{"formula": "TaP", "sg": "P-6m2, no. 187", "xc": "vdW-DF-C09", "lowest zone-centre optic mode frequency (negative when imaginary) [cm⁻¹]": 343.8}
{"formula": "TiFePt2Ni4", "sg": "Pmmm", "xc": "PET-OMat-S (machine-learned potential)", "formation energy from the elements [eV atom⁻¹]": -0.41}
{"formula": "Mg₂Zn₂S₃Se", "sg": "P3m1, no. 156", "xc": "DFT-PBEsol", "volumetric mass density [g/cm3]": 3.402, "nearest-neighbor distance averaged over all atoms [Å]": 2.379, "a-axis lattice constant [Å]": 3.924, "lattice parameter c [Å]": 12.98, "mean distance between the magnesium site and the 4 closest atoms [Å]": 2.469}
{"formula": "B2 AgF", "case": "+1% biaxial strain in the (001) plane", "xc": "DFT-PBE", "V/N [Å³/atom]": 14.1, "experiment": "unstrained AgF (Fm-3m): volume = 14.89 Å³/atom (diffraction)"}
{"formula": "SiGe₂C", "sg": "P-6m2, no. 187", "xc": "PET-OMAD-S (machine-learned potential)", "lowest zone-centre optic mode frequency (negative when imaginary) [cm⁻¹]": -42.52}
{"formula": "zinc-blende GaN", "sg": "F-43m", "xc": "DFT (LDA)", "energy difference ΔE with respect to the wurtzite phase [meV atom⁻¹]": 4.30}
{"formula": "CdCO₃", "sg": "R-3c, no. 167", "case": "on the lattice of ZnCO3", "xc": "DFT-r2SCAN", "theoretical band gap E_g [eV]": 4.24}
{"formula": "Li₅CoO₄", "sg": "Aea2, no. 41", "xc": "PBE+U", "a-axis lattice constant [Å]": 4.708, "unit-cell parameter b [Å]": 8.777, "lattice parameter c [Å]": 9.409}
{"formula": "BaAl₂TiO₆", "sg": "R32, no. 155", "xc": "MACE-MPA-0 (machine-learned potential)", "remark": "without LO-TO splitting", "top zone-centre optical mode [cm⁻¹]": 769}
{"formula": "Li2TaNbO6", "sg": "Amm2", "xc": "DFT-PBEsol", "remark": "doubtful", "CBM effective mass [m_e]": 2.63}
{"formula": "Pb₂LaNbO₆", "sg": "Pmm2, no. 25", "xc": "rVV10", "volumetric mass density [g/cm3]": 6.939, "nearest-neighbor distance averaged over all atoms [Å]": 2.109, "a-axis lattice constant [Å]": 4.039, "unit-cell parameter b [Å]": 8.049, "lattice parameter c [Å]": 5.464, "mean distance between the lanthanum site and the 5 closest atoms [Å]": 2.342}
{"formula": "HfZr2NbO8", "sg": "Pmm2", "case": "+0.8% uniaxial strain along [001]", "xc": "DFT-PBEsol", "remark": "doubtful", "N(E) within ~0.4 eV of E_F [states/eV per atom]": 0.259}
{"formula": "wurtzite CdS", "sg": "P6₃mc, no. 186", "xc": "DFT-PBEsol", "theoretical band gap E_g [eV]": 1.08, "experiment": "band gap = 2.42 eV (wurtzite, at Γ)"}
{"formula": "PtIr₂Al₆", "sg": "Pmmm, no. 47", "case": "+1% biaxial strain in the (001) plane, other dimensions held", "xc": "DFT-PBE", "N(E) within ~0.2 eV of E_F [states/eV per atom]": 0.408}
{"formula": "AgGa", "sg": "Pm-3m, no. 221", "xc": "PET-OMAD-S (machine-learned potential)", "elastic stiffness c11 [GPa]": 63.21, "elastic stiffness c12 [GPa]": 87.40, "elastic stiffness c44 [GPa]": 3.73}
{"formula": "AlNbC2", "sg": "R-3m", "xc": "DFT-PBE", "remark": "without LO-TO splitting", "top zone-centre optical mode [cm⁻¹]": 713}
{"formula": "CuPt-ordered In₀.₅Ga₀.₅Sb", "xc": "DFT-PBEsol", "V/N [Å³/atom]": 31.6}
{"formula": "NbWS₄", "case": "atomically thin sheet, -1.5% biaxial strain in its plane", "xc": "PET-OMat-S (machine-learned potential)", "remark": "without LO-TO splitting", "top zone-centre optical mode [cm⁻¹]": 423}
{"formula": "Eu₃RhZn₁₀", "sg": "Pmmm, no. 47", "xc": "PBE+U", "largest local spin magnetic moment μ_spin [Bohr magnetons]": 6.760}
{"formula": "Sr₂MgWO₆", "sg": "I4/m, no. 87", "case": "-1% biaxial strain in the (001) plane", "xc": "PET-OMat-S (machine-learned potential)", "lowest zone-centre optic mode frequency (negative when imaginary) [cm⁻¹]": 49.46}
{"formula": "OsSb₂", "sg": "Pnnm, no. 58", "case": "+2% uniaxial strain along [100]", "xc": "DFT-r2SCAN", "hole effective mass (harmonic mean over directions) [m_e]": 0.440, "ΔE vs. the undeformed cell [meV atom⁻¹]": 5.866, "axial stress under uniaxial loading (tensile positive) [GPa]": 4.357}
{"formula": "RuOS", "sg": "Pmn2₁, no. 31", "case": "+0.8% biaxial strain in the (001) plane", "xc": "SevenNet-l3i5 (machine-learned potential)", "ΔE vs. the undeformed cell [meV atom⁻¹]": 0.815, "average in-plane stress (tensile positive) [GPa]": 1.238}
{"formula": "MoS₂", "case": "atomically thin sheet, -1.6% biaxial strain in its plane", "xc": "LDA (VWN)", "theoretical direct band gap [eV]": 2.012}
{"formula": "AlGa₂P₃", "sg": "I-4m2, no. 119", "case": "+3% biaxial strain in the (001) plane", "xc": "DFT-PBEsol", "remark": "doubtful", "average electronic part of the relative permittivity": 10.12, "isotropically averaged refractive index n(λ → ∞)": 3.181}
{"formula": "YGdO₃", "sg": "P3m1, no. 156", "case": "+2% uniaxial strain along [1-100]", "xc": "DFT-HSE06", "largest local spin magnetic moment μ_spin [Bohr magnetons]": 6.843}
{"formula": "CrSe2", "sg": "P-3m1", "case": "+3% uniaxial strain along [11-20]", "xc": "rVV10", "a-axis lattice constant [Å]": 3.564, "lattice parameter c [Å]": 5.658, "volumetric mass density [g/cm3]": 5.504, "nearest-neighbor distance averaged over all atoms [Å]": 2.508, "d_min(Se–first shell) [Å]": 2.508, "longest Se–X distance (X = first-shell neighbor) [Å]": 2.529, "experiment": "unstrained CrSe2 (octahedral coordination, P-3m1): a = 3.399, c = 5.915 Å"}
{"formula": "Rb₂TlVO₄", "sg": "P2₁/m, no. 11", "xc": "PBE+U", "a-axis lattice constant [Å]": 7.438, "unit-cell parameter b [Å]": 6.169, "lattice parameter c [Å]": 7.992, "β (conventional cell) [deg]": 109.6}
{"formula": "KLiAu₂S₂", "sg": "Amm2, no. 38", "xc": "r2SCAN+D3(BJ)-ATM", "formation energy from the elements [eV atom⁻¹]": -0.78}
{"formula": "Ba₂ZrTiO₆", "sg": "P4/mmm, no. 123", "case": "-1% uniaxial strain along [001]", "xc": "PET-OMat-S+D3(BJ) (machine-learned potential)", "V/N [Å³/atom]": 13.9}
{"formula": "ZrSnSe₄", "sg": "P-4m2, no. 115", "case": "at 4 GPa", "xc": "PET-OMAD-S (machine-learned potential)", "V/N [Å³/atom]": 23.2}
{"formula": "D03 Fe₃Al", "case": "at 2.5 GPa", "xc": "DFT-PBEsol", "remark": "without LO-TO splitting", "top zone-centre optical mode [cm⁻¹]": 376}
{"formula": "EuGe2-type CaSi₂", "case": "-2.25% biaxial strain in the (11-20) plane", "xc": "DFT-PBEsol", "V/N [Å³/atom]": 20.3, "experiment": "unstrained CaSi2 (P-3m1): volume = 22.25 Å³/atom (diffraction)"}